First-principles data

formula, space group, case, functional, result, measured
LiVF6, C2/m, -, HSE06, calculated minimum direct energy gap 4.951 eV, -
BeCd4S5, I-4m2, -, B1WC, calculated minimum direct energy gap 2.290 eV, -
CdHg3Te4, I-42m, at 2 GPa, r2SCANh, calculated minimum direct energy gap 0.441 eV, -
In3NbO4, Imm2, -, HSE06, calculated minimum direct energy gap 2.582 eV, -
CdIn2GeO6, R-3, -, r2SCAN, calculated minimum direct energy gap 1.640 eV, -
SnGeO4, Pmmm, -, HSE06, calculated minimum direct energy gap 2.803 eV, -
TiO2-II, Pbcn, +1.2% uniaxial strain along [010], r2SCAN, calculated minimum direct energy gap 3.051 eV, "unstrained TiO2 (anatase, I41/amd): smallest direct gap = 3.5 eV"
zinc-blende beryllium selenide, F-43m, (111) plane strained biaxially by -1.2%, GW (G0W0 from HSE06), calculated minimum direct energy gap 6.151 eV, "unstrained BeSe (zincblende, F-43m): smallest direct gap = 5.5 eV (direct gap at zone centre)"
Mg2CdZnSe4, P-42m, -, PBEsol+U, calculated minimum direct energy gap 1.595 eV, -
GaTaSe4, P2/c, -, HSEsol, calculated minimum direct energy gap 1.047 eV, -
B5N4P, I-4, "uniaxial ε_[001] = +2.4%, ε⊥ = 0", LAK, calculated minimum direct energy gap 4.334 eV, -
Ga5Al3N8, P3m1, -, PBEsol, calculated minimum direct energy gap 2.405 eV, -
magnesium wolframate, P21/c, -, HSE06, calculated minimum direct energy gap 6.675 eV, "MgWO4 (wolframite, P2/c): band gap = 4.06 eV (direct, optical absorption)"
KRhO2, P63/mmc, -, HSE06, calculated minimum direct energy gap 3.497 eV, -
Ba2AuAs, Fm-3m, -, LDA, calculated minimum direct energy gap 0.652 eV, -
CoSb2-type iridium dinitride, -, (010) plane strained biaxially by -2.4%, HISS, calculated minimum direct energy gap 2.476 eV; strain energy per atom 36.92 meV atom⁻¹; ⟨σ∥⟩ (tension positive) -29.27 GPa, -
NaLiSnF6, P312, -, GW (G0W0 from r2SCAN), calculated minimum direct energy gap 9.986 eV, -
KNaMg2Bi2, P4mm, -, r2SCAN+SOC, calculated minimum direct energy gap 0.189 eV, -
ZnTlAlSe3Te, P1, "(001)-plane biaxial strain: -1.5%, cell clamped out of plane", B3LYP, calculated minimum direct energy gap 1.567 eV; strain energy per atom 3.176 meV atom⁻¹; ⟨σ∥⟩ (tension positive) -1.184 GPa, -
Rb2PbSb2, Ibam, with the lattice vectors of Cs2PbSb2, r2SCAN+SOC, calculated minimum direct energy gap 0.511 eV, -
KInS, P21/m, -, HSE06, calculated minimum direct energy gap 1.842 eV, -
ceria (CeO2), Fm-3m, +4.5% shear strain between [001] and [110], r2SCANh, calculated minimum direct energy gap 3.215 eV, "unstrained CeO2 (fluorite, Fm-3m): smallest direct gap = 3.37 eV (powder, diffuse reflectance)"
Ga2AlAs3, P3m1, with the lattice vectors of Ga2AlP3, HSE06, calculated minimum direct energy gap 2.531 eV, -
K3Cl2Br, P-3m1, -, HSE06, calculated minimum direct energy gap 5.739 eV, -